r²SCAN gives K1 La1 O6 Sn2 in P4/mmm a formation energy per atom of -2.41 eV per atom.
LDA gives Al1 Ir3 in P-3m1 (remark: doubtful: it includes the strain energy of another functional's geometry) a formation energy per atom of -0.30 eV per atom.
r²SCAN predicts that Ag3 Nb1 S4 in P-43m has a VRH Poisson's ratio of 0.297, a polycrystalline P-wave velocity of 3.150 km/s, a v$_t$ (polycrystal) of 1.694 km/s and a Θ$_D$ (elastic) of 186.3 K.
When unstrained SiSe2 (Ibam) is measured, the volume is 28.25 Å³/atom (diffraction). r2SCAN+D3(BJ) gives SiSe2 in Ibam (-2.4% uniaxial strain along [001]) an average volume per atom of 27.4 A^3/atom.
Experiment gives Si0.5Ge0.5 (alloy, amorphous) an optical gap of 1.43 eV (film, hydrogenated a-Si,Ge:H, about 50 at.% Ge, magnetron sputtered, Tauc plot). SCAN predicts that ordered Si$_{0.5}$Ge$_{0.5}$ in I-4m2 has a theoretical bandgap energy of 0.00 eV.
PBE+U predicts that Cs1 F6 Fe1 Ga1 in Imma has an average volume per atom of 16.5 A^3/atom.
PBEsol predicts that Ge5Si in P3m1 has a theoretical bandgap energy of 0.30 eV.
PET-OMat-S (machine-learned potential) gives Co1 Ir1 Pt1 Ru1 Si8 in Pmm2 (+2.4% isotropic strain within the (001) plane) a strain energy per atom of 7.876 meV atom⁻¹ and an average in-plane stress (tensile positive) of 2.850 GPa.
Experimentally, GaN (P63mc) has a shear modulus of 123 GPa (isotropic average of measured elastic constants), a Young's modulus of 294 GPa, a C11 of 390 GPa (single crystal, 300 K), a C12 of 145 GPa (single crystal, 300 K), a C13 of 106 GPa (wurtzite) and a C33 of 398 GPa (single crystal, 300 K). GFN1-xTB (tight binding) predicts that wurtzite GaN in P63mc has a G$_{Hill}$ of 52.91 GPa, an isotropic Young's modulus in the Voigt–Reuss–Hill (VRH) scheme of 134.4 GPa, an elastic constant C$_{11}$ of 175.6 GPa, an elastic constant C$_{12}$ of 64.42 GPa, an elastic constant C$_{13}$ of 49.37 GPa and an elastic constant C$_{33}$ of 201.1 GPa.
MACE-MPA-0 (machine-learned potential) gives Pt1 Ti1 Zn2 in Fm-3m (remark: without LO-TO splitting) a highest optical phonon frequency at Γ of 216 cm⁻¹.
rSCAN predicts that F1 H7 Mg4 in Amm2 (-1% [010] uniaxial strain) has a theoretical E$_g$ (direct) of 5.344 eV.
PBEsol predicts that Ba2ScTaO6 in Pmm2 (-2% biaxial strain in the (010) plane) has a longest center-to-vertex distance in the O coordination polyhedron of 2.226 Å and a (010) out-of-plane strain of 1.284 %.
PBE gives Bi1 K1 O6 Sn2 in Amm2 (-1% [010] uniaxial strain) an electron effective mass of 0.31 m0.
r²SCAN gives Fe1 Ni4 Pt3 in I4/mmm (remark: doubtful) a DOS spin polarization near E$_F$ of -47.63 %.
Measurements on TiCo2Sn (Fm-3m) at ambient pressure find a saturation moment per atom of 0.49 μB. LAK predicts that L21 TiCo$_2$Sn (external pressure of 4.5 GPa) has a total magnetic moment per atom of 0.50 μB/atom.
LDA predicts that In2GaP3 in I-4m2 (on the lattice of In2GaAs3) has a G$_{Hill}$ of 35.88 GPa, an isotropic Young's modulus in the Voigt–Reuss–Hill (VRH) scheme of 84.62 GPa, an elastic constant C$_{11}$ of 96.45 GPa, an elastic constant C$_{12}$ of 8.05 GPa and an elastic constant C$_{13}$ of 26.68 GPa.